Computed values

## rocksalt CsCl (Fm-3m)
r²SCAN results
cell parameter a: 7.003 angstrom
density ρ: 3.256 g cm⁻³
mean nearest-neighbour (NN) spacing: 3.501 angstrom
minimum first-shell coordination distance d_min of Cl: 3.501 angstrom
maximum first-shell Cl–neighbour separation r_max: 3.501 angstrom
lab value: a = 6.94 Å (β, NaCl type), density = 3.23 g/cm³ (halite type, high-temperature phase)

## ZrRuC (P-62m), (11-20) plane strained biaxially by -1.2%
PBE results
cell parameter a: 6.289 angstrom
lattice constant c: 3.267 angstrom
density ρ: 8.997 g cm⁻³
mean nearest-neighbour (NN) spacing: 2.362 angstrom
minimum first-shell coordination distance d_min of C: 2.210 angstrom
maximum first-shell C–neighbour separation r_max: 2.524 angstrom

## MnGeO4 (Cmmm)
PBE results
cell parameter a: 6.305 angstrom
b: 6.348 angstrom
lattice constant c: 2.892 angstrom
density ρ: 5.497 g cm⁻³
mean nearest-neighbour (NN) spacing: 1.892 angstrom
minimum first-shell coordination distance d_min of O: 1.892 angstrom

## YCr5Fe7 (Imm2), (001) plane strained biaxially by -2%
PBEsol results
cell parameter a: 4.562 angstrom
b: 7.944 angstrom
lattice constant c: 8.289 angstrom
density ρ: 8.178 g cm⁻³
mean nearest-neighbour (NN) spacing: 2.306 angstrom
minimum first-shell coordination distance d_min of Cr: 2.146 angstrom

## Ta2Nb2As4SbP3 (Cm), (010) plane strained biaxially by -0.5%
PBEsol results
cell parameter a: 9.222 angstrom
b: 3.360 angstrom
lattice constant c: 13.59 angstrom
density ρ: 8.451 g cm⁻³
mean nearest-neighbour (NN) spacing: 2.561 angstrom
minimum first-shell coordination distance d_min of Sb: 2.505 angstrom

## NiAs-type MoN (P6_3/mmc)
PBE+D3(BJ) results
cell parameter a: 2.831 angstrom
lattice constant c: 5.652 angstrom
density ρ: 9.310 g cm⁻³
mean nearest-neighbour (NN) spacing: 2.160 angstrom
min. NN distance for Mo: 2.160 angstrom
lab value: MoN (hexagonal): density = 9.2 g/cm³ (298 K)

## NbWCo4 (F-43m)
PBEsol results
cell parameter a: 6.587 angstrom
density ρ: 11.91 g cm⁻³
mean nearest-neighbour (NN) spacing: 2.459 angstrom
minimum first-shell coordination distance d_min of Co: 2.323 angstrom
maximum first-shell Co–neighbour separation r_max: 2.335 angstrom

## V2W3C2N3 (Pm), (001) plane strained biaxially by -1.5%
LDA results
cell parameter a: 4.796 angstrom
b: 2.700 angstrom
lattice constant c: 7.489 angstrom
density ρ: 13.00 g cm⁻³
mean nearest-neighbour (NN) spacing: 2.087 angstrom
minimum first-shell coordination distance d_min of W: 2.113 angstrom

## LiSr2InSb2 (Pmn2_1)
PBE results
cell parameter a: 4.689 angstrom
b: 7.847 angstrom
lattice constant c: 10.11 angstrom
density ρ: 4.824 g cm⁻³
mean nearest-neighbour (NN) spacing: 3.073 angstrom
minimum first-shell coordination distance d_min of Li: 2.836 angstrom

## Ti4Mo4C5 (Cm)
PBE results
cell parameter a: 10.41 angstrom
b: 6.093 angstrom
lattice constant c: 6.050 angstrom
density ρ: 6.704 g cm⁻³
mean nearest-neighbour (NN) spacing: 2.095 angstrom
cell angle beta (conventional cell): 124.9 degrees

## fluorite HfO2
PBEsol results
cell parameter a: 5.020 angstrom
density ρ: 11.05 g cm⁻³
mean nearest-neighbour (NN) spacing: 2.174 angstrom
min. NN distance for Hf: 2.174 angstrom
lab value: a = 5.125 Å (cubic), density = 10.3 g/cm³ (fluorite, high-temperature phase)

## Sn2PbSi5 (Pm)
PBE results
cell parameter a: 5.977 angstrom
b: 4.201 angstrom
lattice constant c: 8.380 angstrom
density ρ: 4.617 g cm⁻³
mean nearest-neighbour (NN) spacing: 2.465 angstrom
cell angle beta (conventional cell): 90.30 degrees

## Sc3Ni4Si4 (Immm)
PBE results
cell parameter a: 3.848 angstrom
b: 6.470 angstrom
lattice constant c: 12.64 angstrom

## NaVFeF7 (Cmcm)
PBE+U results
cell parameter a: 6.413 angstrom
b: 10.24 angstrom
lattice constant c: 7.832 angstrom

## hexagonal CdTe (P6_3mc), ε_[1-100] = -0.5%, uniaxial
PBEsol results
cell parameter a: 4.554 angstrom
lattice constant c: 7.502 angstrom
density ρ: 5.894 g cm⁻³
mean nearest-neighbour (NN) spacing: 2.798 angstrom
minimum first-shell coordination distance d_min of Cd: 2.798 angstrom
maximum first-shell Cd–neighbour separation r_max: 2.805 angstrom
lab value: unstrained CdTe (wurtzite, P63mc): a = 4.57, c = 7.47 Å (298 K), density = 5.9 g/cm³ (300 K)

## Fe2CoPtNi8 (Amm2)
PBEsol results
cell parameter a: 3.530 angstrom
b: 4.980 angstrom
lattice constant c: 14.97 angstrom
density ρ: 10.54 g cm⁻³
mean nearest-neighbour (NN) spacing: 2.441 angstrom
minimum first-shell coordination distance d_min of Pt: 2.490 angstrom

## LaBi2FeO6 (R3), pressurized to 20 GPa
PBEsol results
cell parameter a: 5.786 angstrom
lattice constant c: 12.96 angstrom
density ρ: 9.392 g cm⁻³
mean nearest-neighbour (NN) spacing: 2.062 angstrom

## Al2Ga2PAs3 (Pm)
PBEsol results
cell parameter a: 5.616 angstrom
b: 3.971 angstrom
lattice constant c: 7.946 angstrom
density ρ: 4.209 g cm⁻³
mean nearest-neighbour (NN) spacing: 2.411 angstrom
cell angle beta (conventional cell): 90.03 degrees

## ZrRuSi (P-62m), pressurized to 6 GPa
PBEsol results
cell parameter a: 6.588 angstrom
lattice constant c: 3.626 angstrom
density ρ: 8.055 g cm⁻³
mean nearest-neighbour (NN) spacing: 2.538 angstrom
minimum first-shell coordination distance d_min of Zr: 2.687 angstrom
maximum first-shell Zr–neighbour separation r_max: 2.991 angstrom
lab value: ZrRuSi (P-62m) at ambient pressure: a = 6.684, c = 3.672 Å (diffraction)

## CaPbTi2O6 (P4mm), pressurized to 2.5 GPa
PBE results
cell parameter a: 3.867 angstrom
lattice constant c: 8.271 angstrom
density ρ: 5.895 g cm⁻³
mean nearest-neighbour (NN) spacing: 1.999 angstrom
minimum first-shell coordination distance d_min of Ca: 2.412 angstrom
maximum first-shell Ca–neighbour separation r_max: 2.412 angstrom

## Al2NP (P3m1), (0001) plane strained biaxially by +1.5%
PBE results
cell parameter a: 3.545 angstrom
lattice constant c: 5.757 angstrom
density ρ: 2.622 g cm⁻³
mean nearest-neighbour (NN) spacing: 2.050 angstrom
minimum first-shell coordination distance d_min of N: 1.912 angstrom
maximum first-shell N–neighbour separation r_max: 2.100 angstrom

## Sn3Si2 (Cm)
r²SCAN results
cell parameter a: 14.27 angstrom
b: 4.326 angstrom
lattice constant c: 10.57 angstrom
density ρ: 4.801 g cm⁻³
mean nearest-neighbour (NN) spacing: 2.533 angstrom
cell angle beta (conventional cell): 119.0 degrees

## MgZn4S3Se2 (R3m), (0001) plane strained biaxially by -0.8%
PBEsol results
cell parameter a: 3.873 angstrom
lattice constant c: 48.33 angstrom
density ρ: 4.285 g cm⁻³
mean nearest-neighbour (NN) spacing: 2.349 angstrom
minimum first-shell coordination distance d_min of Zn: 2.318 angstrom
maximum first-shell Zn–neighbour separation r_max: 2.440 angstrom

## LaY5Ta2O14 (C2/m)
PBEsol results
cell parameter a: 7.327 angstrom
b: 10.53 angstrom
lattice constant c: 7.494 angstrom
density ρ: 6.716 g cm⁻³
mean nearest-neighbour (NN) spacing: 2.087 angstrom
cell angle beta (conventional cell): 90.04 degrees